Simulation summary

Cd6SSe5 (space group Cm) | r2SCAN meta-GGA | cell volume per atom: 28 Å³/atom
Ga4Al2N3P3 (space group P3m1), at 3 GPa | SevenNet-l3i5 (machine-learned potential) | cell volume per atom: 15 Å³/atom
Ga4Sb3P (space group P-43m, #215) | PET-OMat-S (machine-learned potential) | cell volume per atom: 28 Å³/atom
InS (space group R3m), at 1.5 GPa | PBE+D3(BJ) | cell volume per atom: 25 Å³/atom [measured: InS (Pnnm) at ambient pressure: volume 23.29 Å³/atom (diffraction)]
CaZn2Pb2 (space group P4/nmm, #129) | PET-OMAD-S (machine-learned potential) | cell volume per atom: 25 Å³/atom
BiSbSe2Te (space group R3m, #160), +0.75% biaxial strain in the (0001) plane | PBE+D3(BJ) | cell volume per atom: 29 Å³/atom
NbWO4 (space group P2_1/c, #14), at 6 GPa | DFT (PBE) | cell volume per atom: 10 Å³/atom
Sc3InN4 (space group Cmmm, #65) | DFT (PBE) | cell volume per atom: 12 Å³/atom
Ag6SiMoO8 (space group R3), +0.75% biaxial strain in the (10-10) plane | PET-OMat-S (machine-learned potential) | cell volume per atom: 16 Å³/atom
GaAlAsSb (space group P3m1, #156) | DFT-LDA | cell volume per atom: 25 Å³/atom
Ga4AlSb5 (space group I-4, #82) | PET-MAD-S 1.6 (machine-learned potential) | cell volume per atom: 29 Å³/atom
CuNi4GaSe8 (space group F-43m, #216), -0.75% biaxial strain in the (110) plane | MACE-MPA-0 (machine-learned potential) | cell volume per atom: 19 Å³/atom